First-principles data

- ordered In₀.₂₅Ga₀.₇₅Sb in Amm2, orthorhombic: HSE theoretical smallest direct gap 0.365 eV [experiment: In0.25Ga0.75Sb (alloy, F-43m): band gap = 0.5 eV (polycrystal, 300 K, electrical and optical)]
- BiNbO4 in Cmc21: HSE theoretical smallest direct gap 3.922 eV [experiment: BiNbO4 (P-1): band gap = 3.36 eV (powder, diffuse reflectance)]
- Zn₂MgTe₃ in P31m, trigonal: evGW@r²SCAN theoretical smallest direct gap 2.850 eV
- AgCaSbO₄ in I4̄, tetragonal, on the lattice of CaAgAsO4: B1WC theoretical smallest direct gap 2.419 eV
- CaRbCsI₄ in I4mm, tetragonal: r²SCANh theoretical smallest direct gap 5.004 eV
- Al₂S₂Se in Immm, orthorhombic: HSE theoretical smallest direct gap 2.203 eV
- Ba₂OBrI in C2/m, monoclinic, on the lattice of Sr2OBrI: AM05 theoretical smallest direct gap 3.159 eV
- BiCdSrF in P4/nmm, tetragonal, -2% uniaxial strain along [110]: r²SCAN theoretical smallest direct gap 0.810 eV
- In2GaAsSb2 in Imm2: r²SCAN0 theoretical smallest direct gap 0.773 eV
- ordered Sc₀.₇₅In₀.₂₅N in I4/mmm, tetragonal: evGW@r²SCAN theoretical smallest direct gap 2.067 eV
- Hf₃SeS₅ in R3, rhombohedral: evGW0@r²SCAN theoretical smallest direct gap 2.672 eV [experiment: Hf3SeS5 (alloy, P-3m1): band gap = 1.73 eV (300 K, optical absorption edge)]
- SnHgK₂Te₄ in I4̄2m, tetragonal: GGA-PBEsol theoretical smallest direct gap 0.599 eV
- ordered Sn₀.₅Si₀.₅O₂ in I4̄, tetragonal, +4.5% biaxial strain in the (001) plane, other dimensions held: HSE theoretical smallest direct gap 5.215 eV, energy relative to the unstrained cell 8.242 meV/atom, mean in-plane stress, positive in tension 1.846 GPa
- cubic BAs in F-43m, +2% uniaxial strain along [001], other dimensions held: SCAN+rVV10 theoretical smallest direct gap 3.438 eV [experiment: unstrained BAs (F-43m): smallest direct gap = 4.12 eV (298 K, ellipsometry)]
- Sn₂AgYS₄ in P2/m, monoclinic, -2% uniaxial strain along [001]: HSE theoretical smallest direct gap 1.264 eV
- Au₂SiS₃ in Cmc2₁, orthorhombic: r²SCAN theoretical smallest direct gap 2.025 eV
- Al3GaO4 in P1, +1.2% uniaxial strain along [001]: HSE12 theoretical smallest direct gap 4.000 eV
- Si₆GeC₅ in P31m, trigonal, +4.5% shear strain between [1-100] and [0001]: AM05 theoretical smallest direct gap 1.308 eV
- hexagonal Y₂O₃ in P3̄m1, trigonal: M06-SX theoretical smallest direct gap 6.348 eV [experiment: Y2O3 (bixbyite, Ia-3): band gap = 5.5 eV]
- LiNbO3-type ZnGeO3 in R3c, +1% uniaxial strain along [11-20]: HSE theoretical smallest direct gap 3.625 eV
- SrCsCO₃F in P6̄m2, hexagonal, +0.75% biaxial strain in the (11-20) plane: DD-RSH-CAM theoretical smallest direct gap 9.055 eV
- Sr2SiO4 in P21/m: AM05 theoretical smallest direct gap 4.619 eV
- YTeF in P4/nmm: AM05 theoretical smallest direct gap 0.595 eV
- ordered In₀.₅Ga₀.₅P₀.₅Sb₀.₅ in P3m1, trigonal, +6.75% shear strain between [0001] and [1-100]: HISS theoretical smallest direct gap 0.895 eV, energy relative to the unstrained cell 11.55 meV/atom, shear stress 2.038 GPa
- Sn₃Ca₂O₈ in C2/m, monoclinic, at 15 GPa: SOGGA11-X theoretical smallest direct gap 7.222 eV
- Mg5SSeTe3 in R3m: RS-DDH+SOC theoretical smallest direct gap 2.698 eV
- TaCs₃Te₂Po₂ in Fmm2, orthorhombic: optB88-vdW theoretical smallest direct gap 1.410 eV
- NaAuBaTeSe in P2, -1.6% uniaxial strain along [010]: M05-2X theoretical smallest direct gap 5.436 eV
- TiSi3O8 in Cmmm: DD-r²SCANH theoretical smallest direct gap 4.387 eV
- zincblende AlSb, +2% biaxial strain in the (111) plane, other dimensions held: GGA-PBEsol theoretical smallest direct gap 1.059 eV [experiment: unstrained AlSb (F-43m): smallest direct gap = 2.2 eV (Gamma-point gap)]
- LaBrI₂ in P2₁/m, monoclinic: GGA-PBEsol theoretical smallest direct gap 2.312 eV
- ordered K₃CuI₀.₅Br₁.₅ in C2, monoclinic: MS-B86bl theoretical smallest direct gap 2.518 eV